Simulation summary

Q: What does PET-OMat-S (machine-learned potential) give for Al3 In4 N1 Sb6 in R3m?
A: The mean atomic volume is 30.8 Å^3/atom.

Q: What does PET-OMat-S (machine-learned potential) give for Bi1 Co2 In2 Ni2 Sb1 in Pm?
A: The mean atomic volume is 17.8 Å^3/atom.

Task: estimate the SG4 result for Hg3 Se4 Te2 Zn3 in Cm.
Answer: mean atomic volume 27.4 Å^3/atom

Task: estimate the rev-vdW-DF2 result for Cl1 I3 Sn1 in P6_3mc.
Answer: mean atomic volume 43.2 Å^3/atom

Task: estimate the DFT-r2SCAN result for Au1 Ir2 Zr1 in P4/mmm.
Answer: mean atomic volume 16.2 Å^3/atom

Task: estimate the DFT-PBEsol result for Ni2 Pt1 Ru3 in Pmma.
Answer: mean atomic volume 12.7 Å^3/atom

Q: What does DFT-PBEsol give for C1 Hf2 Pt6 in Fm-3m?
A: The mean atomic volume is 15.2 Å^3/atom.

Q: What does DFT-r2SCAN give for Al1 Bi1 Co2 Ta2 in I-42d?
A: The mean atomic volume is 17.0 Å^3/atom.

Q: What does DFT (LDA) give for AuCu3-type LuPd3?
A: The mean atomic volume is 15.7 Å^3/atom.
Experiment gives it a volume of 16.43 Å³/atom (diffraction).

Q: What does DFT-PBEsol give for Cr2 Mo1 N4 V1 in P3m1 (P3m1-ordered, unlike-pair fraction 9%)?
A: The mean atomic volume is 8.5 Å^3/atom.

Task: estimate the DFT-r2SCAN result for Zr3Co2PdAl3 in P-62m.
Answer: mean atomic volume 16.3 Å^3/atom

Q: What does PET-OMAD-S (machine-learned potential) give for Ga4 N7 Y3 in R3m?
A: The mean atomic volume is 14.1 Å^3/atom.

Q: What does BEEF-vdW give for CuSn4 in P3121?
A: The mean atomic volume is 25.8 Å^3/atom.

Q: What does DFT-PBEsol give for C5 Si2 Ti2 W1 in R3m?
A: The mean atomic volume is 11.8 Å^3/atom.

Task: estimate the DFT-PBEsol result for Mg1 Pd2 Sc1 in Cmmm.
Answer: mean atomic volume 16.6 Å^3/atom

Q: What does PET-OMat-S (machine-learned potential) give for Au1 In1 Ni4 in Cmmm?
A: The mean atomic volume is 13.4 Å^3/atom.

Q: What does SOGGA11 give for Cu1 Na2 P1 S4 in I-42m?
A: The mean atomic volume is 24.1 Å^3/atom.

Q: What does DFT-r2SCAN give for In1 Ta7 in Cmmm (at 3 GPa)?
A: The mean atomic volume is 18.2 Å^3/atom.

Q: What does DFT-r2SCAN give for BaSrInVO6 in F-43m?
A: The mean atomic volume is 13.1 Å^3/atom.

Q: What does DFT-PBEsol give for Cr1 Se1 in Cmcm?
A: The mean atomic volume is 17.1 Å^3/atom.
As measured, Cr1 Se1 (P63/mmc) has a volume of 17.69 Å³/atom (diffraction).

Q: What does PET-OMAD-S (machine-learned potential) give for Ag8 In5 Ni1 in Amm2?
A: The mean atomic volume is 17.9 Å^3/atom.

Task: estimate the DFT-PBEsol result for As1 In3 Sb2 in P-3m1 (-1.6% [0001] uniaxial strain).
Answer: mean atomic volume 25.7 Å^3/atom

Task: estimate the PET-OMat-S (machine-learned potential) result for Mn1 Pb1 Sc1 in Pnma.
Answer: mean atomic volume 21.5 Å^3/atom

Task: estimate the MEAM (force field) result for Cu9 Ni1 in Cm (-1% [001] uniaxial strain).
Answer: mean atomic volume 11.7 Å^3/atom

Q: What does DFT-r2SCAN give for Cs1 O8 S2 V1 in C2/m?
A: The mean atomic volume is 15.4 Å^3/atom.

Q: What does TPSS give for Al1 Mo1 Ni1 Ta1 in F-43m (+0.75% [001] uniaxial strain)?
A: The mean atomic volume is 14.7 Å^3/atom.

Q: What does DFT-r2SCAN give for Nb2 Si4 V1 W1 in Pmmm (at 12 GPa)?
A: The mean atomic volume is 13.8 Å^3/atom.

Q: What does DFT-r2SCAN give for Al1 C2 In1 Nb4 in P-6m2?
A: The mean atomic volume is 15.2 Å^3/atom.

Q: What does DFT-HSE06 give for Ir2 P2 Sr1 in I4/mmm (-3% [110] uniaxial strain)?
A: The mean atomic volume is 18.2 Å^3/atom.

Q: What does DFT-r2SCAN give for beta-W-type Nb3In (ε_biax = -1% in the (001) plane)?
A: The mean atomic volume is 18.5 Å^3/atom.
In the lab, unstrained Nb3In (Pm-3n) shows a volume of 18.64 Å³/atom (diffraction).

Task: estimate the PET-OMat-S (machine-learned potential) result for L21 Ni2CuSn (+2% [110] uniaxial strain).
Answer: mean atomic volume 13.3 Å^3/atom
Measurements on unstrained Ni2CuSn (Fm-3m) find a volume of 13.05 Å³/atom (diffraction).

Task: estimate the SevenNet-l3i5 (machine-learned potential) result for Ni2InCuSn4 in P-3m1.
Answer: mean atomic volume 20.3 Å^3/atom